Calculated properties

GLLB-SC predicts that rutile stannic oxide (P42/mnm) (biaxially strained by -1% in the (001) plane) has a calculated E_g (direct) of 2.707 eV. Experiment gives unstrained SnO2 (P42/mnm) a band gap of 3.5 eV (approximate).
DFT (PBEsol) predicts that LuScSi2O7 (C2) ((010) biaxial strain, ε_∥ = +1.6%, ε_⊥ = 0) has a total energy per atom referenced to zero strain of 6.752 meV per atom and a half-trace of the in-plane stress tensor (compression negative) of 5.948 GPa.
SCAN gives La2Ru6InSi3 (Pmm2) a density of states within about 0.4 eV of the Fermi energy of 0.742 states/eV per atom.
PET-OMat-S (machine-learned potential) gives TiTa2Si6 (C222) a volume per atom of 14.5 A^3/atom.
rVV10 predicts that VAsCl (Amm2) (biaxially strained by -1.5% in the (100) plane) (remark: doubtful) has a largest local magnetic moment (spin contribution) of 0.743 μB.
PET-OMat-S (machine-learned potential) gives NbCoCu (Imma) (+2.4% uniaxial strain along [001], other dimensions held) a total energy per atom referenced to zero strain of 5.845 meV per atom and a uniaxial stress σ (positive in tension) of 5.699 GPa.
r2SCAN meta-GGA gives WRe3O12 (Pmm2) (remark: doubtful) a density of states within about 0.4 eV of the Fermi energy of 0.305 states/eV per atom.
PBE+D3(BJ) gives chalcopyrite zinc germanium diarsenide (-3% strain along [001], no Poisson relaxation) a calculated E_g (direct) of 0.284 eV. When unstrained ZnGeAs2 (chalcopyrite, I-42d) is measured, the band gap is 1.15 eV (300 K).
DFT-LDA predicts that ScYO3 (P3m1) has a mass per unit volume of 5.138 g/cm³, a mean nearest-neighbour distance of 2.135 angstrom, a lattice constant a of 3.489 angstrom, a lattice parameter c of 5.574 angstrom and an average Sc-site bond length (7 nearest neighbors) of 2.240 angstrom. As measured, ScYO3 (perovskite, Pnma) has a density of 4.931 g/cm³ (from unit-cell volume).
DFT (PBE) predicts that Al4PN3 (P-43m) has a mass per unit volume of 2.924 g/cm³, a mean nearest-neighbour distance of 2.004 angstrom, a lattice constant a of 4.684 angstrom and an average Al-site bond length (4 nearest neighbors) of 2.034 angstrom.
DFT (PBEsol) predicts that ordered AlP0.5As0.5 (P-4m2) has a bulk modulus of 79 GPa.
DFT (PBE) predicts that LiTaN2 (R-3m) (remark: without LO-TO splitting) has an ω_max(Γ) of 749 cm-1.
r2SCAN meta-GGA predicts that Na3CuBr4 (P-43m) has a bulk modulus of 20 GPa.
GW (G0W0@PBE) gives 3C-SiC (F-43m) a calculated energy gap of 2.22 eV. In experiments on it, the band gap is 2.4 eV (3C, zincblende, 298 K).
MACE-MPA-0 (machine-learned potential) predicts that MgCo2O4 (Fd-3m) (started as I41/amd) has a volume per atom of 10.0 A^3/atom.
PET-OMat-S (machine-learned potential) predicts that ordered In0.75Ga0.25Sb (R3m) has a volume per atom of 35.0 A^3/atom.
DFT (PBEsol) predicts that ordered Ta0.8Nb0.2P (P-6m2) has a Hill-averaged shear modulus G_H of 129.7 GPa, an isotropic Young's modulus in the Voigt–Reuss–Hill (VRH) scheme of 323.2 GPa, a stiffness matrix element C11 of 301.3 GPa, a stiffness matrix element C12 of 124.3 GPa, a stiffness matrix element C13 of 168.2 GPa and a stiffness matrix element C33 of 436.0 GPa.
DFT (PBEsol) predicts that ordered In0.5Ga0.5P0.5Sb0.5 (R3m) (biaxially strained by -0.5% in the (0001) plane) (remark: without LO-TO splitting) has an ω_max(Γ) of 340 cm-1.
DFT (PBEsol) gives In4SbBi3 (Amm2) ([010] axis strained uniaxially by -0.8%) a lattice constant a of 4.853 angstrom, a b of 9.740 angstrom, a lattice parameter c of 9.759 angstrom, a mass per unit volume of 8.696 g/cm³, a mean nearest-neighbour distance of 3.070 angstrom and a shortest Sb–neighbor distance in the first coordination shell of 3.022 angstrom.
DFT (PBEsol) gives BaSrZrSnO6 (Pmmm) a lowest zone-centre optic mode frequency (negative when imaginary) of -87.71 cm-1.
DFT (PBEsol) gives tetragonal PbTiO3 (P4mm) (remark: doubtful: it relaxed to a cell whose proportions differ from the given one's by over 8%) a volume per atom of 12.7 A^3/atom. Experimentally, it has a volume of 12.62 Å³/atom (298 K, diffraction).
DFT (PBE) gives InNa3O2 (Pmmm) a volume per atom of 18.0 A^3/atom.
DFT-LDA predicts that SbBiSe2Te (R3m) has a volume per atom of 27.8 A^3/atom.
r2SCAN meta-GGA gives K2SnGeBr6 (Pm) a mass per unit volume of 3.533 g/cm³, a mean nearest-neighbour distance of 2.746 angstrom, a lattice constant a of 6.014 angstrom, a b of 7.515 angstrom, a lattice parameter c of 8.138 angstrom and an angle between the a and c axes of the conventional cell of 106.9 degrees.